In2Ga3As4Sb in R3m, (11-20) surface, 6.3 Å film; GGA-PBEsol; surface energy per unit area 0.58 J/m²
NbWSTe3 in P3m1, neutral Te interstitial, 24-atom cell, from the pure elements; PET-OMAD-S (machine-learned potential) (remark: doubtful: it includes the strain energy of another functional's geometry); E_form 2.56 eV
trilithium antimonide in P63/mmc, (11-20) facet, d_slab = 9.1 Å; DFT-LDA; ionization energy 4.19 eV [lab value: Li3Sb (α, Na3As type, P63/mmc): ionisation energy = 3.9 eV (photoemissive threshold)]
rocksalt scandium monosulphide in Fm-3m; r²SCAN; average volume per atom 17.8 A^3/atom [lab value: volume = 17.23 Å³/atom (diffraction)]
InGaAlN3 in Cm; GGA-PBE; directionally averaged hole effective mass (harmonic mean) 0.473 m_0
6R-calcium digermanide in R-3m, (11-20) facet, d_slab = 8.0 Å; HSE; theoretical VBM–CBM gap 0.00 eV
K4Zn3CdO6 in P1; GGA-PBEsol; me* 0.23 m_0
ordered Sn0.5Si0.5O2 in C2221; GGA-PBE; average volume per atom 17.5 A^3/atom